Calculated properties

1. TlMoHf$_2$ in P4/mmm: GGA-PBEsol shear modulus 55 GPa, Young's modulus 144 GPa
2. Nb$_2$LaO$_6$ in P-1: r²SCAN shear modulus 48 GPa, Young's modulus 128 GPa
3. Al$_3$Ta$_2$Hf$_2$ in P6/mmm: r²SCAN surface energy of the lowest termination of the easiest face 1.81 J/m², work function of the lowest termination of the easiest face 4.55 eV
4. In$_2$Sr (10-13) surface in P6$_3$/mmc: r2SCAN+rVV10 surface energy 0.90 J/m2
5. MgZnS2 in Pna21: a fit to the RPA's screening (on r2SCAN's bands) inverse range of the screening 1.24 Å⁻¹
6. CeMnTeO6 in P-31c: r2SCAN+U largest atomic moment 4.08 μB, magnetisation 0.49 T, lead of parallel spins over the best other order 12 meV per magnetic atom
7. pyrochlore Ir$_2$Ca$_2$O$_7$ (111) surface: RPBE adsorption energy of H by RPBE -2.64 eV
8. ZrPbO$_3$ in Amm2: r2SCAN0 computed least direct gap 5.00 eV, computed band gap with spin-orbit coupling 4.39 eV, density 7.97 g/cm³, energy above competing phases 56 meV/atom; vs expt.: ZrPbO3 (Pbam): density 8.3 g/cm³
9. ScAsO$_3$ in R3m: HSE computed band gap 5.65 eV
10. defect chalcopyrite Al$_2$ZnSe$_4$: HSE computed least direct gap 3.30 eV, computed band gap with spin-orbit coupling 3.17 eV; vs expt.: band gap 3.68 eV (single crystal, 10 K, direct, from A exciton series limit, E||c, excitonic reflection spectra), band gap 3.52 eV (13 K, optical energy gap)
11. NiO in Fm-3m: r2SCAN+U+rVV10 density 6.84 g/cm³, energy above competing phases -96 meV/atom; vs expt.: density 6.67 g/cm³ (cubic, 298 K)
12. Al$_2$Pd$_5$Th in I4/mmm: r²SCAN computed band gap 0.00 eV